First-principles data

orthorhombic Sr₂ZrSnO₆ (space group Pmm2, orthorhombic); r2SCAN meta-GGA (remark: doubtful); hole mass (harmonic mean over directions): 1.382 m_e
hexagonal uranium(V,VI) oxide (space group P6̄2m, hexagonal), starting from the Amm2 structure; MACE-MPA-0 (machine-learned potential); volume: 15.4 Å³ per atom [measured: U3O8 (C222): volume = 15.08 Å³/atom (diffraction)]
tetragonal HfCoAl₅ (space group P4/mmm, tetragonal); PET-OMat-S (machine-learned potential); volume: 16.1 Å³ per atom
Ta3NbO10 (space group P1), +3% uniaxial strain along [100]; DFT (PBEsol); volume: 12.2 Å³ per atom